First-principles data

ZrReN3 (Cmcm)
functional: DFT (r2SCAN)
G: 148 GPa
Young's modulus E: 382 GPa

BN (Fmm2)
functional: r2SCAN+rVV10
ρ: 2.31 g cm⁻³
signed distance to the hull of all other phases (positive above): -1227 meV/atom
cohesive energy of the solid: 6.96 eV per atom
observed: BN (phase not stated): density 2.27 g/cm³ (theoretical density), cohesive energy 6.68 eV per atom (tetrahedrally bonded form)

Na3SbO (No. 4)
functional: r2SCAN+rVV10
ΔEf: -1.07 eV per atom

corundum-type vanadium(III) oxide
functional: hybrid DFT (HSE06)
calculated minimum direct band gap: 1.83 eV
observed: V2O3 (C2/c): band gap 0.6 eV (at an unstated temperature)

CuPdTe2 (No. 160)
functional: optB86b-vdW
ρ: 7.48 g cm⁻³
signed distance to the hull of all other phases (positive above): 112 meV/atom
density of states at the Fermi level: 0.46 per eV per atom

Ba9As2Se6 (No. 63)
functional: r2SCANh
calculated band gap: 1.74 eV

Mg3Al2N4 (No. 15)
functional: hybrid DFT (HSE06)
cell volume per atom: 10.7 Å³/atom

KLiBa2Th4CO3F12 (No. 65)
functional: r2SCAN+rVV10
G: 51 GPa
Young's modulus E: 131 GPa

HfNi2Zn3(11-21) surface (No. 191), no spin
functional: DFT (r2SCAN)
specific surface energy: 1.77 J/m²

RbCuGaAlS4 (No. 15), P_S
functional: the study of a defect (r2SCAN, along one configuration coordinate)
total Huang-Rhys (HR) factor of the defect centre: 12.1

Ba2Be2ZrO6 (C2/m)
functional: DFT (r2SCAN)
ρ: 5.38 g cm⁻³
signed distance to the hull of all other phases (positive above): 33 meV/atom
cohesive energy of the solid: 6.34 eV per atom

Ti3Te2O12 (No. 149)
functional: DFT (r2SCAN)
ρ: 5.05 g cm⁻³
signed distance to the hull of all other phases (positive above): 75 meV/atom
cohesive energy of the solid: 5.22 eV per atom

Cu12Co2Te13 (P1)
functional: DFT (r2SCAN)
ΔEf: 0.00 eV per atom

HgCdZn(SH)S2Cl (No. 2)
functional: HSE06+D3
ΔEf: -0.64 eV per atom

CuAlF6 (P21/c)
functional: r2SCAN+rVV10
G: 60 GPa
Young's modulus E: 134 GPa

TiVMoN3(10-10) surface (No. 146)
functional: DFT (PBEsol)
specific surface energy: 3.35 J/m²